First-principles data

Cu2CoO3 (space group Pmmn) was studied in DFT-PBE (remark: not the ground state), where its lattice constant a equals 3.780 Å, its lattice constant b equals 9.579 Å, its lattice constant c equals 3.689 Å, its density equals 5.820 g/cm³, its mean distance to the nearest neighbour equals 1.940 Å and its shortest distance between two atoms equals 1.935 Å. When it is measured, a = 3.98, b = 9.409, c = 3.198 Å (diffraction, on the paper's own axes). rhombohedral Al$_{2}$ScYN$_{4}$ (space group R-3m) was studied in DFT-PBEsol, where its lattice constant a equals 3.112 Å, its lattice constant c equals 30.05 Å, its density equals 4.819 g/cm³, its mean distance to the nearest neighbour equals 2.155 Å and its shortest distance between two atoms equals 2.114 Å. MgCd2ZnTe4 (space group Amm2) was studied in DFT-PBE, where its lattice constant a equals 4.578 Å, its lattice constant b equals 9.179 Å, its lattice constant c equals 12.96 Å, its density equals 5.031 g/cm³, its mean distance to the nearest neighbour equals 2.761 Å and its mean distance from Zn to its 4 nearest neighbours equals 2.719 Å. Sn replacing As (Sn$_\text{As}$) in rhombohedral Sb$_{3}$AsSe$_{3}$ (space group R3m) (1-in-4 replacement) was studied in DFT-r2SCAN, where its lattice constant a equals 10.75 Å, its lattice constant c equals 7.031 Å, its mean distance from the doped site to its 3 nearest neighbours equals 2.634 Å and its change in volume per atom equals -1.084 %. Within DFT-r2SCAN, Hf replacing La (Hf$_\text{La}$) in CaCu5-type Cu$_{5}$La (25% Hf substitution) is found to have a lattice constant a of 5.050 Å, a lattice constant c of 4.080 Å, a mean distance from the doped site to its 18 nearest neighbours of 3.065 Å and a change in volume per atom of -3.611 %. Within DFT-r2SCAN, Zn replacing Ga (Zn$_\text{Ga}$) in cubic GaIn$_{3}$P$_{4}$ (space group P-43m) (1-in-4 replacement) is found to have a lattice constant a of 5.787 Å, a mean distance from the doped site to its 4 nearest neighbours of 2.394 Å and a change in volume per atom of -0.181 %. Within DFT-PBE, eta2-AlCu (space group C2/m) is found to have a lattice constant a of 12.10 Å, a lattice constant b of 4.098 Å and a lattice constant c of 6.923 Å. Te replacing S (Te$_\text{S}$) (site 3 of 3) in trigonal W$_{2}$S$_{3}$Se (space group P3m1) (1-in-12 replacement) was studied in PBE+D3(BJ), where its lattice constant a equals 3.202 Å, its lattice constant c equals 12.53 Å, its mean distance from the doped site to its 3 nearest neighbours equals 2.704 Å and its change in volume per atom equals 3.087 %. rhombohedral Al$_{4}$GaPSb$_{4}$ (space group R3m) was studied in DFT-PBEsol, where its lattice constant a equals 4.256 Å, its lattice constant c equals 52.17 Å, its density equals 4.234 g/cm³, its mean distance to the nearest neighbour equals 2.570 Å and its shortest distance between two atoms equals 2.376 Å. rhombohedral NbVC$_{2}$ (space group R-3m) was studied in DFT-PBE, where its lattice constant a equals 3.074 Å, its lattice constant c equals 14.90 Å, its density equals 6.858 g/cm³, its mean distance to the nearest neighbour equals 2.147 Å and its shortest distance between two atoms equals 2.128 Å. Within DFT-PBEsol, monoclinic TaAsP (space group C2/m) is found to have a lattice constant a of 9.067 Å, a lattice constant b of 3.299 Å, a lattice constant c of 7.650 Å, a density of 9.484 g/cm³, a mean distance to the nearest neighbour of 2.535 Å and a β of the conventional cell of 118.6 °. tetragonal InAlCdTe$_{4}$ (space group I-4) was studied in DFT-r2SCAN, where its lattice constant a equals 6.243 Å and its lattice constant c equals 12.37 Å. Within DFT-PBEsol, VMnB (space group Fmmm) is found to have a lattice constant a of 4.289 Å, a lattice constant b of 7.113 Å, a lattice constant c of 7.343 Å, a density of 6.920 g/cm³, a mean distance to the nearest neighbour of 2.172 Å and a mean distance from V to its 15 nearest neighbours of 2.523 Å. Within DFT-r2SCAN, Ta replacing Zr (Ta$_\text{Zr}$) in tetragonal CuZrSi$_{2}$ (space group P4/nmm) (12.5% Ta substitution) is found to have a lattice constant a of 3.672 Å, a lattice constant c of 9.044 Å, a mean distance from the doped site to its 12 nearest neighbours of 2.826 Å and a change in volume per atom of -1.502 %. A15 AuNb$_{3}$ was studied in DFT-PBEsol, where its lattice constant a equals 5.174 Å, its density equals 11.40 g/cm³, its mean distance to the nearest neighbour equals 2.663 Å and its mean distance from Au to its 12 nearest neighbours equals 2.892 Å. In the lab, AuNb3 (Pm-3n) shows a = 5.203 Å (A15, arc-melted, annealed 1 week at 1400 C). rhombohedral GeSb$_{2}$Se$_{2}$Te$_{2}$ (space group R3m) was studied in rev-vdW-DF2, where its lattice constant a equals 4.151 Å and its lattice constant c equals 40.05 Å. Within DFT-PBEsol, trigonal Al$_{5}$InN$_{6}$ (space group P3m1) is found to have a lattice constant a of 3.174 Å and a lattice constant c of 15.46 Å. Ga4P3As (space group Amm2) was studied in DFT-r2SCAN, where its lattice constant a equals 3.894 Å, its lattice constant b equals 7.786 Å and its lattice constant c equals 11.00 Å. Within DFT-PBEsol, Zn substituting for Al in Ga3AlSb4 (space group R3m) (1 in 4) is found to have a lattice constant a of 4.319 Å, a lattice constant c of 42.47 Å, a mean distance from the doped site to its 4 nearest neighbours of 2.598 Å and a change in volume per atom of -0.576 %. monoclinic Ni$_{8}$Ge$_{5}$Si$_{3}$ (space group Pm) was studied in DFT-PBE, where its lattice constant a equals 5.313 Å, its lattice constant b equals 3.445 Å and its lattice constant c equals 11.50 Å. Within DFT-PBEsol, Bi replacing Cd (Bi$_\text{Cd}$) in rhombohedral HgCdSSe (space group R3m) (1-in-7 replacement) is found to have a lattice constant a of 4.279 Å, a lattice constant c of 20.89 Å, a mean distance from the doped site to its 4 nearest neighbours of 2.791 Å and a change in volume per atom of 2.753 %. Within DFT-PBE, C replacing B (C$_\text{B}$) in orthorhombic CoFeB (space group Fmmm) (8.33% C substitution) is found to have a lattice constant a of 4.205 Å, a lattice constant b of 7.015 Å, a lattice constant c of 7.182 Å, a mean distance from the doped site to its 10 nearest neighbours of 2.138 Å and a change in volume per atom of -0.086 %. BiSbTe3 (space group C2/m) was studied in PBE+D3(BJ), where its lattice constant a equals 20.16 Å, its lattice constant b equals 4.320 Å, its lattice constant c equals 7.492 Å, its density equals 7.322 g/cm³, its mean distance to the nearest neighbour equals 3.038 Å and its β of the conventional cell equals 97.10 °. Within DFT-PBEsol, rhombohedral SnPbSc$_{2}$O$_{6}$ (space group R3) is found to have a lattice constant a of 5.535 Å and a lattice constant c of 14.67 Å. A sheet of Sn2Ge2H was studied in DFT (LDA), where its lattice constant a equals 4.259 Å and its height between the outermost atoms equals 14.61 Å. Within r²SCAN+rVV10, trigonal GeBi$_{4}$Te$_{7}$ (space group P-3m1) is found to have a lattice constant a of 4.357 Å and a lattice constant c of 24.44 Å. Experiment gives it a = 4.348, c = 23.92 Å. orthorhombic IrRhO$_{4}$ (space group Pmn2$_{1}$) was studied in DFT-PBEsol, where its lattice constant a equals 3.125 Å, its lattice constant b equals 8.947 Å and its lattice constant c equals 4.479 Å. Within DFT-r2SCAN, Co replacing Ir (Co$_\text{Ir}$) in rhombohedral IrRu$_{5}$ (space group R32) (1-in-4 replacement) is found to have a lattice constant a of 4.684 Å, a lattice constant c of 12.80 Å, a mean distance from the doped site to its 12 nearest neighbours of 2.649 Å and a change in volume per atom of -1.117 %. Si replacing P (Si$_\text{P}$) in CuAu-ordered Ga$_{2}$PAs (space group P-4m2) (12.5% Si doping, +1% biaxial strain in the (001) plane) was studied in DFT-PBE, where its lattice constant a equals 4.017 Å, its lattice constant c equals 5.591 Å, its mean distance from the doped site to its 4 nearest neighbours equals 2.414 Å and its change in volume per atom equals 0.262 %. 1T-NiTe2 (space group P-3m1) was studied in DFT-PBEsol, where its lattice constant a equals 3.828 Å, its lattice constant c equals 5.149 Å, its density equals 7.979 g/cm³, its mean distance to the nearest neighbour equals 2.564 Å and its shortest distance between two atoms equals 2.564 Å. Measurements on it find a = 3.869, c = 5.308 Å (melonite, cadmium iodide type) and a density of 7.73 g/cm³ (CdI2 type). S replacing Cl (S$_\text{Cl}$) (site 2 of 2) in tetragonal Ca$_{6}$As$_{2}$Cl$_{3}$Br$_{3}$ (space group P-4m2) (1-in-6 replacement) was studied in DFT-PBEsol, where its lattice constant a equals 5.761 Å, its lattice constant c equals 11.59 Å, its mean distance from the doped site to its 4 nearest neighbours equals 2.783 Å and its change in volume per atom equals -0.298 %. monoclinic AlGa$_{4}$Sb$_{5}$ (space group Cm) was studied in DFT-PBEsol, where its lattice constant a equals 7.499 Å, its lattice constant b equals 4.333 Å and its lattice constant c equals 17.83 Å.